When α′-Ag₃In is calculated with PBE+SOC, the DOS within ~0.2 eV of EF is 0.307 states/eV per atom and the average Fermi velocity is 12.17 10⁵ m/s. We ran LDA on ZrTiSi₄ (Amm2, No. 38) (under biaxial strain of -1.2% in the (100) plane) and found that its DOS within ~0.2 eV of EF is 0.227 states/eV per atom, its strain energy is 3.764 meV per atom and its avg. in-plane stress (+ = tension) is -3.423 GPa. When LuY (Pm3̄m, No. 221) is calculated with PBEsol, the DOS within ~0.2 eV of EF is 2.088 states/eV per atom, the average Fermi velocity is 2.686 10⁵ m/s and the relative total energy (P6̄m2 phase taken as zero) is 119.5 meV per atom. We ran r2SCAN on Pb₂Si₃C₃Sn₂ (P3m1, No. 156) and found that its DOS within ~0.2 eV of EF is 0.300 states/eV per atom. We ran PBEsol on Cd₃Zn₅ (Pmm2, No. 25) (at a pressure of 9 GPa) and found that its DOS within ~0.2 eV of EF is 0.232 states/eV per atom. When TaWCN (R3m, No. 160) is calculated with PBE, the DOS within ~0.2 eV of EF is 0.314 states/eV per atom and the average Fermi velocity is 6.768 10⁵ m/s. We ran PBEsol on L12 Fe₃Pt and found that its DOS within ~0.2 eV of EF is 1.157 states/eV per atom, its average Fermi velocity is 3.181 10⁵ m/s, its spin polarization near EF is -37.00 %, its maximum site-projected spin moment is 2.579 μ_B and its Drude plasma energy ħω_p averaged over directions is 6.167 eV. Measurements on Fe3Pt (Pm-3m) find an ordered moment of 2.7 μB (for Fe). When Zr₂CTl MAX phase (in the Zr₂CSn lattice) is calculated with r2SCAN, the DOS within ~0.2 eV of EF is 0.283 states/eV per atom, the Voigt–Reuss–Hill shear modulus is 88.67 GPa, the Young's modulus (Voigt–Reuss–Hill average) is 220.6 GPa, the C11 is 276.6 GPa, the C12 is 80.20 GPa and the C13 is 79.25 GPa. When CSn₅ (P3m1, No. 156) is calculated with PBE, the DOS within ~0.2 eV of EF is 0.305 states/eV per atom. We ran PBEsol on IrPtAl₂ (P4/mmm, No. 123) and found that its DOS within ~0.2 eV of EF is 0.238 states/eV per atom and its average Fermi velocity is 8.643 10⁵ m/s. When Si₅C₃Ge₂ (R3m, No. 160) (at a pressure of 1.5 GPa) is calculated with AM05, the DOS within ~0.2 eV of EF is 0.216 states/eV per atom. We ran PBEsol on TiPdSi₂ (P4/mmm, No. 123) (in the TiNiSi₂ lattice) and found that its DOS within ~0.2 eV of EF is 0.460 states/eV per atom and its average Fermi velocity is 4.458 10⁵ m/s.